Calculated properties

LaPt$_3$B in P4mm by PBEsol => (ρλ)_ab 32.53 10⁻¹⁶ Ω m², ρ$_0$ × λ (∥ c) 30.93 10⁻¹⁶ Ω m², Poisson's ratio (Voigt–Reuss–Hill average) 0.338, polycrystalline longitudinal elastic wave velocity v$_l$ 4.303 km/s, speed of sound (shear waves, polycrystal) 2.127 km/s, Debye temperature from elastic wave velocities 280.1 K
CsKPdH2 in I4mm by r2SCAN => theoretical band gap 1.4 eV
B$_5$N$_3$PAs in Imm2 by r2SCAN => a 2.865 angstrom, b lattice parameter 2.877 angstrom, unit-cell parameter c 20.23 angstrom, density 4.021 g/cm^3, mean distance to the closest neighbouring atom 1.730 angstrom, smallest first-neighbour distance of arsenic 1.937 angstrom
NbRh$_2$Cu in P4/mmm by SevenNet-0 (machine-learned potential) => lowest optical phonon frequency at Γ (imaginary shown as negative) 88.72 1/cm
ScAgCuAl in F$\bar{4}$3m by HSEsol => C44 63.05 GPa, Poisson's ratio (Voigt–Reuss–Hill average) 0.332, polycrystalline longitudinal elastic wave velocity v$_l$ 5.153 km/s, speed of sound (shear waves, polycrystal) 2.583 km/s, Debye temperature from elastic wave velocities 342.5 K
Ga$_2$Te$_3$ (gallium(III) telluride) in I4$_1$md, +0.75% biaxial strain in the (001) plane by HSE06 => theoretical minimum vertical band gap 1.902 eV
Sr$_2$CaLaIr in P4/mmm by HSE06 => theoretical band gap 0.0 eV
MgAgF$_4$ in P2$_1$/c by r2SCAN (remark: without LO-TO splitting) => highest-frequency Γ mode without LO–TO splitting 493 1/cm
BaAgAl$_6$ in P4/mmm by HISS+SOC => N(E) within ~0.2 eV of E$_F$ 0.251 states/eV per atom
Hf$_2$Nb$_2$Al$_3$ in P6/mmm by LDA => N(E) within ~0.2 eV of E$_F$ 0.855 states/eV per atom
HfZrNbN$_3$ in P$\bar{6}$m2 by PBEsol => C33 566.5 GPa, C44 137.8 GPa, Poisson's ratio (Voigt–Reuss–Hill average) 0.260, polycrystalline longitudinal elastic wave velocity v$_l$ 7.155 km/s, speed of sound (shear waves, polycrystal) 4.073 km/s, Debye temperature from elastic wave velocities 602.8 K
Ga$_5$P$_4$Sb in Cm by HLE17 (remark: doubtful) => m$_h$* (harmonic average over directions) 0.343 m₀
MgNiO$_2$ in I4$_1$/amd, -1% biaxial strain in the (001) plane by HSE06 (remark: not the ground state) => lowest optical phonon frequency at Γ (imaginary shown as negative) 205.5 1/cm
MgY$_3$N in Pm$\bar{3}$m by PBEsol => mean atomic volume 22 Å^3/atom
Sc6YInO12 in R-3, on the lattice of Sc6YGaO12 by HSEsol => theoretical minimum vertical band gap 6.263 eV
Pd$_3$Cu in P4/mmm by r2SCAN => N(E) within ~0.4 eV of E$_F$ 1.320 states/eV per atom, highest Gamma-point phonon wavenumber of the calculated cell 231.0 1/cm
CoB (cobalt monoboride) in Cmcm, +2.25% shear strain between [010] and [100] by MACE-MPA-0 (machine-learned potential) => elastic strain energy 1.983 meV atom⁻¹, shear stress σ$_s$ 3.585 GPa
NaLaIn2Br6 in #146 by r2SCAN => mean atomic volume 37 Å^3/atom
Zn$_4$SSe$_3$ in I$\bar{4}$2m, +2% uniaxial strain along [001] by PBEsol => elastic strain energy 1.407 meV atom⁻¹, uniaxial tensile stress (negative in compression) 1.073 GPa
Rb$_2$AuF in R$\bar{3}$m by r2SCAN => m$_h$* (harmonic average over directions) 1.932 m₀
InGa$_3$N$_4$ in Amm2, -2% biaxial strain in the (001) plane by r2SCAN => a 3.204 angstrom, b lattice parameter 6.427 angstrom, unit-cell parameter c 9.499 angstrom, density 6.453 g/cm^3, mean distance to the closest neighbouring atom 1.960 angstrom, smallest first-neighbour distance of indium 2.086 angstrom
AgTlSe$_2$ in R$\bar{3}$m by r2SCAN => N(E) within ~0.2 eV of E$_F$ 0.602 states/eV per atom, avg. Fermi velocity v$_F$ 4.894 10⁵ m/s
SnSi$_6$C in P$\bar{4}$2m, -1.2% biaxial strain in the (001) plane by r2SCAN => mean atomic volume 18 Å^3/atom
cinnabar (mercury sulfide) by r2SCAN+D3(BJ) => mean atomic volume 24 Å^3/atom [measured: volume 23.55 Å³/atom (diffraction)]
PbSnSSe in R3m by PBEsol => lowest optical phonon frequency at Γ (imaginary shown as negative) 39.72 1/cm
lonsdaleite germanium, +1% uniaxial strain along [1-100] by r2SCAN => a 4.023 angstrom, unit-cell parameter c 6.593 angstrom, density 5.251 g/cm^3, mean distance to the closest neighbouring atom 2.456 angstrom, smallest first-neighbour distance of germanium 2.456 angstrom, d$_{max}$ from Ge to its first coordination shell 2.470 angstrom [measured: Ge (P63/mmc): a = 3.986, c = 6.577 Å (nanostructure, synchrotron X-ray diffraction); unstrained Ge (diamond, Fd-3m): density 5.32 g/cm³ (298 K)]
RbTlO2 in R-3m by PET-OMAD-S (machine-learned potential) (remark: without LO-TO splitting) => highest-frequency Γ mode without LO–TO splitting 409 1/cm
GaAlBAs$_3$ in P3m1, +1.5% biaxial strain in the (0001) plane by r2SCAN => elastic strain energy 4.964 meV atom⁻¹, average in-plane stress (tensile positive) 2.615 GPa
NaSrCdBi in F-43m by SevenNet-0 (machine-learned potential) => B$_0$ 25 GPa
BaSr$_2$Bi$_2$ in P$\bar{3}$m1 by GLLB-SC => theoretical minimum vertical band gap 1.969 eV
Ca2Sn3 in Immm by HSE06 => formation energy from the elements -0.5 eV/atom
VNb2TaC4 in Pmmm by r2SCAN => N(E) within ~0.2 eV of E$_F$ 0.403 states/eV per atom